## 6H-ZnS, Re_Zn (site 1 of 3), 1/18 substitution
revPBE0 results
calculated largest Eg near the Fermi energy: 1.187 eV
calculated energy gap between occupied and unoccupied states: 0.000 eV
net μ_spin per cell: 1 μB
maximum atom-resolved spin moment: 0.612 μB
experiment: undoped ZnS (6H, P63mc): band gap 3.84 eV

## rock-salt SrS (space group Fm-3m)
DFT-HSE06 results
calculated largest Eg near the Fermi energy: 3.464 eV
calculated energy gap between occupied and unoccupied states: 3.464 eV
experiment: band gap 4.1 eV

## Ga8P3As4Sb (space group Pm), neutral P-on-As antisite (site 3 of 4), 32-atom cell
GW (G0W0 from r²SCAN) results
calculated largest Eg near the Fermi energy: 1.335 eV
calculated energy gap between occupied and unoccupied states: 1.335 eV

## CsRbNa2Se2 (space group P4mm), neutral Na-on-Rb antisite, 24-atom cell
DFT-HSE06 results
calculated largest Eg near the Fermi energy: 2.704 eV
calculated energy gap between occupied and unoccupied states: 2.704 eV

## triclinic In3BiSb2Te9 (space group P1, No. 1), neutral Bi_In (site 3 of 3), 30 atoms per supercell
HSE06+D3(BJ) results
calculated largest Eg near the Fermi energy: 0.347 eV
calculated energy gap between occupied and unoccupied states: 0.347 eV

## Ca3Al3Si2NbO14 (space group P321), In substituting for Al, 1 in 6
optB88-vdW results
calculated largest Eg near the Fermi energy: 3.682 eV
calculated energy gap between occupied and unoccupied states: 3.682 eV

## LiO (space group P42/mnm), K substituting for Li, 1 in 16
DFT-HSE06 results
calculated largest Eg near the Fermi energy: 5.204 eV
calculated energy gap between occupied and unoccupied states: 5.204 eV
experiment: undoped LiO (P63/mmc): optical gap 3.0 eV (powder, 295 K, UV/Vis diffuse reflectance)

## CsBiNb2O7 (space group Pmc21)
PBEsol0 results
calculated largest Eg near the Fermi energy: 4.757 eV
calculated energy gap between occupied and unoccupied states: 4.757 eV

## triclinic Na2BSO4F3 (space group P-1, No. 2)
DFT-HSE06 results
calculated largest Eg near the Fermi energy: 7.813 eV
calculated energy gap between occupied and unoccupied states: 7.813 eV

## monoclinic ordered Sn0.25Ge0.75O2 (space group P2/m, No. 10)
DFT-r2SCAN results
calculated largest Eg near the Fermi energy: 2.094 eV
calculated energy gap between occupied and unoccupied states: 2.094 eV

## kesterite ZnCu2GeS4, Na_Ge, 1/4 substitution
DFT (LDA) results
calculated largest Eg near the Fermi energy: 0.594 eV
calculated energy gap between occupied and unoccupied states: 0.000 eV
experiment: undoped ZnCu2GeS4 (I-4): band gap 2.25 eV (single crystal, spectroscopic ellipsometry at room temperature)

## monoclinic TaKO3 (space group C2/m, No. 12), Zr_Ta, 1/6 substitution
DFT-r2SCAN results
calculated largest Eg near the Fermi energy: 3.276 eV
calculated energy gap between occupied and unoccupied states: 1.131 eV
experiment: TaKO3 (Pm-3m): band gap 3.6 eV (n-type)

## Pb3Zn2S2Te3 (space group Cm)
DFT-r2SCAN results
calculated largest Eg near the Fermi energy: 1.070 eV
calculated energy gap between occupied and unoccupied states: 1.070 eV

## Mg2Cd3S5 (space group R-3m)
DFT-HSE06 results
calculated largest Eg near the Fermi energy: 2.049 eV
calculated energy gap between occupied and unoccupied states: 2.049 eV

## Hf3GeO8 (space group P2/m), neutral Ge-on-Hf antisite (site 2 of 2), 24-atom cell
LAK results
calculated largest Eg near the Fermi energy: 2.746 eV
calculated energy gap between occupied and unoccupied states: 2.746 eV

## cubic AlFeRuTa (space group F-43m, No. 216), Mn_Fe, 1/8 substitution
DFT-HSE06 results
remark: doubtful
calculated largest Eg near the Fermi energy: 1.018 eV
net μ_spin per cell: 0.250 μB
maximum atom-resolved spin moment: 0.023 μB

## MgZn7S4Se4 (space group P3m1)
TASK results
calculated largest Eg near the Fermi energy: 3.173 eV
calculated energy gap between occupied and unoccupied states: 3.173 eV

## Rb4SeTe (space group R-3m), neutral Se-on-Te antisite, 24-atom cell
DFT-HSE06 results
calculated largest Eg near the Fermi energy: 2.518 eV
calculated energy gap between occupied and unoccupied states: 2.518 eV

## brownmillerite Al2Ca2O5, Bi_Ca, 1/8 substitution
DSH results
calculated largest Eg near the Fermi energy: 3.173 eV
calculated energy gap between occupied and unoccupied states: 2.948 eV
net μ_spin per cell: 1 μB
maximum atom-resolved spin moment: 0.157 μB

## ordered MoS0.5SeTe0.5, Br_S in a sheet, 25% Br doping
DFT-PBEsol results
calculated largest Eg near the Fermi energy: 1.269 eV
calculated energy gap between occupied and unoccupied states: 0.000 eV

## Cd2InSbO6 (space group R3), Zn substituting for Cd (3-fold site), 1 in 6
M05-2X results
calculated largest Eg near the Fermi energy: 6.077 eV
calculated energy gap between occupied and unoccupied states: 6.077 eV

## LiAg3Br4 (space group I-42m), Cd substituting for Li, 1 in 4
DFT (LDA) results
calculated largest Eg near the Fermi energy: 1.285 eV
calculated energy gap between occupied and unoccupied states: 0.000 eV

## double perovskite ZnUBa2O6
DFT-HSE06 results
calculated largest Eg near the Fermi energy: 3.630 eV
calculated energy gap between occupied and unoccupied states: 3.630 eV

## Pb3SSe2 (space group P21/m)
DFT-HSE06 results
calculated largest Eg near the Fermi energy: 0.842 eV
calculated energy gap between occupied and unoccupied states: 0.842 eV

## tetragonal CoCsC4O4 (space group I-4, No. 82), neutral V_Co, 40 atoms per supercell
DD-PBE0 results
calculated largest Eg near the Fermi energy: 3.671 eV
calculated energy gap between occupied and unoccupied states: 2.630 eV
net μ_spin per cell: 1 μB
maximum atom-resolved spin moment: 0.041 μB

## tetragonal CdCs3Cl5 (space group I4/mcm, No. 140), In_Cd, 1/4 substitution
r²SCAN+D3(BJ)-ATM results
calculated largest Eg near the Fermi energy: 2.217 eV
calculated energy gap between occupied and unoccupied states: 0.671 eV

## monoclinic HfLa2CaO6 (space group P2_1/c, No. 14), Na_Ca, 1/4 substitution
DD-r²SCANH results
remark: doubtful: the run may have ended in a false, metastable or unconverged electronic or spin state
calculated largest Eg near the Fermi energy: 6.484 eV
calculated energy gap between occupied and unoccupied states: 0.000 eV
maximum atom-resolved spin moment: 0.169 μB

## orthorhombic Ga6PSb5 (space group Pmm2, No. 25), Al_Ga (site 3 of 4), 1/24 substitution
DFT-HSE06 results
calculated largest Eg near the Fermi energy: 0.651 eV
calculated energy gap between occupied and unoccupied states: 0.651 eV

## monoclinic ordered GaP0.8Sb0.2 (space group Cm, No. 8), neutral Sb_Ga (site 4 of 5), 30 atoms per supercell
DFT (LDA) results
calculated largest Eg near the Fermi energy: 0.275 eV
calculated energy gap between occupied and unoccupied states: 0.275 eV

## rhombohedral VTiSc2O6 (space group R3, No. 146), neutral Va_V, 40 atoms per supercell
DFT-PBEsol results
remark: not the ground state
calculated largest Eg near the Fermi energy: 2.332 eV
calculated energy gap between occupied and unoccupied states: 0.000 eV

## orthorhombic Ga2SiO5 (space group Cmcm, No. 63), Ni_Ga, 12.5% Ni doping
HISS results
calculated largest Eg near the Fermi energy: 3.477 eV
calculated energy gap between occupied and unoccupied states: 3.477 eV
net μ_spin per cell: 1 μB
maximum atom-resolved spin moment: 0.902 μB

## cooperite (PtS), Bi_Pt, 1/16 substitution
DFT-HSE06 results
calculated largest Eg near the Fermi energy: 1.216 eV
calculated energy gap between occupied and unoccupied states: 0.000 eV
experiment: PtS (tetragonal, B17, P42/mmc): band gap 0.64 eV (polycrystal, thermal gap, p-type)